Simulation summary

PBEsol gives monoclinic Ta2Sn2O7 (C2/m) (+3% biaxial strain in (001), no Poisson relaxation) a computed electronic band gap of 1.9 eV.

evGW0@r2SCAN predicts that SrMnSeO6 (P312) has a computed electronic band gap of 3.5 eV.

GW (G₀W₀@HSE06) gives tetragonal Ag3PS4 (I-42m) (-1% biaxial strain parallel to (001)) a computed electronic band gap of 2.4 eV. When unstrained Ag3PS4 (Pmn21) is measured, the band gap is 2.43 eV (powder, diffuse reflectance).

LDA predicts that tetragonal Hf2GaRbO6 (P4/mmm) has a computed electronic band gap of 1.5 eV.

HLE17 predicts that CuAgCdSiSe2Te2 (Ama2) has a computed electronic band gap of 0.7 eV.

HSE06 gives monoclinic NbZr5C5 (C2/m) (uniaxial ε_[001] = +1.5%, ε⊥ = 0) a computed electronic band gap of 0.0 eV.

HISS+SOC predicts that orthorhombic PtCuNb16 (Cmmm) (+2.4% biaxial strain in (010), no Poisson relaxation) has a computed electronic band gap of 0.0 eV.

r²SCAN predicts that trigonal Mg4Cd2S5Se (P3m1) (strained +3% in shear between [11-20] and [0001]) has a computed electronic band gap of 1.8 eV.

r²SCAN predicts that tetragonal MoSc2O6 (I-42m) has a computed electronic band gap of 3.4 eV.

GLLB-SC predicts that 1T-PtS2 (+2% biaxial strain parallel to (10-10)) has a computed electronic band gap of 1.0 eV. Experimentally, unstrained PtS2 (P-3m1) has a band gap of 0.95 eV.

HSE12 predicts that hexagonal Ni2ZrSb (P63/mmc) has a computed electronic band gap of 0.0 eV.

r²SCAN gives tetragonal Mo4TiGe3 (I4/mmm) a computed electronic band gap of 0.0 eV.

HSE06 predicts that kesterite SnZnCu2Se4 (strained +3% in shear between [100] and [001]) has a computed electronic band gap of 0.7 eV. As measured, unstrained SnZnCu2Se4 (I-4) has a band gap of 1.0 eV.

r²SCAN gives orthorhombic GeSi6C (Amm2) a computed electronic band gap of 0.0 eV.

rev-vdW-DF2 predicts that monoclinic AsNS2F6 (C2/m) (under an applied pressure of 4 GPa) has a computed electronic band gap of 2.0 eV.

HSE06 gives tetragonal Pu2SOBr2 (P-4m2) (remark: doubtful) a computed electronic band gap of 2.2 eV.